With PBE+D3, we obtain for CsCl-type AgLa (No. 221) a G (polycrystalline average) of 15.1 GPa, a polycrystalline elastic modulus E of 41.7 GPa, an isotropic transverse contraction ratio of 0.376, an elastic constant C11 of 65.5 GPa, an elastic constant C12 of 51.6 GPa and an elastic constant C13 of 51.6 GPa. When AgLa (Pm-3m) is measured, the C11 is 60.3 GPa (270 K, elastic constant measurement) and the C12 is 43.2 GPa (270 K, elastic constant measurement).
Calculations on rock salt NaCl with B3LYP yield a G (polycrystalline average) of 14.7 GPa, a polycrystalline elastic modulus E of 36.7 GPa, an isotropic transverse contraction ratio of 0.246, an elastic constant C11 of 46.8 GPa, an elastic constant C12 of 12.7 GPa and an elastic constant C13 of 12.7 GPa. Experimentally, NaCl (Fm-3m) has a shear modulus of 14.5 GPa (rock salt, 300 K, Hill average of measured single-crystal elastic constants, Brillouin scattering), a Young's modulus of 40 GPa (polycrystal, hot forged), a Poisson's ratio of 0.25 (cubic, polycrystal, 293 K), a C11 of 49.4 GPa (single crystal, 298 K, adiabatic) and a C12 of 13 GPa (rock-salt, 298 K).
Calculations on AlTi3C2 MAX phase with MS2 yield a G (polycrystalline average) of 140 GPa, a polycrystalline elastic modulus E of 329 GPa, an isotropic transverse contraction ratio of 0.175, an elastic constant C11 of 382 GPa, an elastic constant C12 of 78.3 GPa and an elastic constant C13 of 71.2 GPa. Experiment gives it a shear modulus of 124 GPa, a Young's modulus of 297 GPa and a Poisson's ratio of 0.2 (295 K, pulse-echo ultrasound).
With BLYP, we obtain for tongbaite (Cr3C2) a G (polycrystalline average) of 142 GPa, a polycrystalline elastic modulus E of 365 GPa, an isotropic transverse contraction ratio of 0.286, an elastic constant C11 of 406 GPa, an elastic constant C12 of 190 GPa and an elastic constant C13 of 223 GPa. Measurements on it find a shear modulus of 182 GPa (polycrystal, ultrasonic interferometry), a Young's modulus of 370 GPa (orthorhombic) and a Poisson's ratio of 0.28.
Calculations on dolomite CaMgC2O6 with HSEsol yield a G (polycrystalline average) of 48.8 GPa, a polycrystalline elastic modulus E of 126 GPa, an isotropic transverse contraction ratio of 0.292, an elastic constant C11 of 217 GPa, an elastic constant C12 of 74.0 GPa and an elastic constant C13 of 63.5 GPa. Experiment gives it a shear modulus of 45 GPa (dolomite, isotropic polycrystal average), a Young's modulus of 116.6 GPa (dolomite), a Poisson's ratio of 0.295 (dolomite), a C11 of 205 GPa (ultrasonic), a C12 of 71 GPa (dolomite, 298 K) and a C13 of 57.4 GPa (ultrasonic).
With PBE0, we obtain for rock salt TiC a G (polycrystalline average) of 211 GPa, a polycrystalline elastic modulus E of 505 GPa, an isotropic transverse contraction ratio of 0.198, an elastic constant C11 of 561 GPa, an elastic constant C12 of 137 GPa and an elastic constant C13 of 137 GPa. As measured, it has a shear modulus of 193 GPa (298 K), a Young's modulus of 460 GPa (cubic, ceramic, approximate), a Poisson's ratio of 0.19 (bulk value), a C11 of 513 GPa (halite, single crystal) and a C12 of 113 GPa (cubic, single crystal, 298 K).
With DFT-LDA, we obtain for Al2ZnO4 spinel (No. 227) a G (polycrystalline average) of 111 GPa, a polycrystalline elastic modulus E of 284 GPa, an isotropic transverse contraction ratio of 0.283, an elastic constant C11 of 314 GPa, an elastic constant C12 of 170 GPa and an elastic constant C13 of 170 GPa. In the lab, Al2ZnO4 (Fd-3m) shows a shear modulus of 95.1 GPa (gahnite, Voigt-Reuss-Hill average, Brillouin scattering), a Young's modulus of 230 GPa (ceramic), a C11 of 295 GPa (spinel, single crystal, 298 K, Brillouin scattering) and a C12 of 163 GPa (spinel, single crystal, 298 K, Brillouin scattering).
With HSE, we obtain for inverse spinel Fe2NiO4 (No. 74) a G (polycrystalline average) of 79.0 GPa, a polycrystalline elastic modulus E of 209 GPa and an isotropic transverse contraction ratio of 0.326. Experiment gives Fe2NiO4 (Fd-3m) a shear modulus of 73.4 GPa (polycrystal, 298 K), a Young's modulus of 180 GPa and a Poisson's ratio of 0.327 (polycrystal, 298 K).